{"formula": "Ga2SeS", "sg": "P-6m2", "xc": "HSE06@PBE", "calculated band gap [eV]": 1.88}
{"formula": "TiGe2TaO6", "sg": "Fm-3m", "xc": "PBEsol", "a [Å]": 7.827, "mass per unit volume [g/cc]": 6.512, "average nearest-neighbour interatomic distance [Å]": 2.109}
{"formula": "L12 MnPt3", "sg": "Pm-3m", "xc": "r2SCAN", "Debye characteristic temperature from elastic data [K]": 315.0}
{"formula": "Y2AlSi2", "sg": "Immm", "xc": "SCAN", "density of states within about 0.2 eV of the Fermi energy [states/eV per atom]": 0.442}
{"formula": "CdZnSeTe", "sg": "R3m", "xc": "LDA", "remark": "doubtful: it includes the strain energy of another functional's geometry", "formation enthalpy [eV per atom]": -0.44}
{"formula": "ScHf3", "sg": "P63/mmc", "case": "+1.6% uniaxial strain along [0001]", "xc": "PBE", "average Poisson strain [%]": -0.386}
{"formula": "Hf2ZrSe4Te2", "sg": "P3m1", "xc": "rev-vdW-DF2", "atomic volume [Å3/atom]": 26.5}
{"formula": "Ge2SiN4", "sg": "I-42d", "case": "-2.25% (100) biaxial strain, out-of-plane dimension fixed", "xc": "HSE06@PBE", "calculated band gap [eV]": 4.59}
{"formula": "Bi2GaInS6", "sg": "P-6m2", "xc": "PBEsol", "atomic volume [Å3/atom]": 24.3}
{"formula": "NbCoSi2", "sg": "P4/mmm", "xc": "PET-OMat-S (machine-learned potential)", "polycrystalline shear modulus in the Voigt-Reuss-Hill approximation [GPa]": 49.43, "modulus of elasticity (Hill average) [GPa]": 135.5, "isotropic Poisson ratio (VRH)": 0.371, "longitudinal sound velocity vl (polycrystalline) [km s⁻¹]": 6.110, "vt (polycrystal) [km s⁻¹]": 2.767, "Debye characteristic temperature from elastic data [K]": 391.3}
{"formula": "In2SeS", "case": "atomically thin sheet", "xc": "revPBE+D3(BJ)", "formation enthalpy [eV per atom]": -0.47}
{"formula": "zinc-blende hafnium(III) nitride", "xc": "LDA", "atomic volume [Å3/atom]": 14.1, "measured": "HfN (Fm-3m): volume 11.53 Å³/atom (diffraction)"}
{"formula": "rock-salt NbC", "sg": "Fm-3m", "xc": "r2SCAN", "remark": "without LO-TO splitting", "maximum zone-center phonon frequency (no LO-TO splitting) [cm^-1]": 512, "measured": "zone-centre TO phonon 17 THz, or 567 cm⁻¹ (zone-centre optical mode, TO and LO not distinguished)"}
{"formula": "TaMoN2", "sg": "P6_3/mmc", "case": "+0.75% equibiaxial strain in (10-10)", "xc": "r2SCAN", "density of states within about 0.2 eV of the Fermi energy [states/eV per atom]": 0.252, "elastic strain energy [meV atom⁻¹]": 2.936, "average in-plane stress (tensile positive) [GPa]": 6.077}
{"formula": "MoReTe4", "sg": "P-6m2", "case": "at 1.5 gigapascals", "xc": "PBE+D3(BJ)", "ΔV/V [%]": -3.645}
{"formula": "Li6SnWS8", "sg": "P-42m", "xc": "PET-MAD-S 1.6 (machine-learned potential)", "polycrystalline shear modulus in the Voigt-Reuss-Hill approximation [GPa]": 4.24, "modulus of elasticity (Hill average) [GPa]": 11.15, "c11 [GPa]": 26.95, "c12 [GPa]": 2.50, "c13 [GPa]": 1.20, "c33 [GPa]": 27.18}
{"formula": "Cd5ZnS3Se3", "sg": "P3m1", "xc": "LDA", "electron band mass [m_e]": 0.08}
{"formula": "elemental lithium (Li)", "sg": "Im-3m", "xc": "r2SCAN", "density of states within about 0.2 eV of the Fermi energy [states/eV per atom]": 0.437, "⟨vF⟩ [10⁵ m/s]": 9.312}
{"formula": "HfTi3O8", "sg": "P2/m", "case": "-0.5% equibiaxial strain in (100)", "xc": "PBE+U", "hole effective mass mh* harmonically averaged over directions [m_e]": 2.037}
{"formula": "MgZnO2", "sg": "P3m1", "xc": "HSE06@PBE", "calculated lowest direct bandgap [eV]": 3.588, "measured": "MgZnO2 (alloy, P63mc): band gap 4.5 eV (film)"}
{"formula": "BiSc2GaN4", "sg": "C2/m", "xc": "PBEsol", "mean distance d_avg of the 6 nearest atoms from the Bi site [Å]": 2.449}
{"formula": "Na2AuClBr2", "sg": "P3m1", "xc": "PET-MAD-S 1.6 (machine-learned potential)", "formation enthalpy [eV per atom]": -1.25}
{"formula": "Mo4O5", "sg": "I4/m", "xc": "r2SCAN+rVV10", "remark": "doubtful: the cell's symmetry or starting geometry may have kept it from a lower structure", "density of states within about 0.2 eV of the Fermi energy [states/eV per atom]": 0.611}
{"formula": "YSi2VO8", "sg": "I-4m2", "xc": "LDA", "atomic volume [Å3/atom]": 10.3}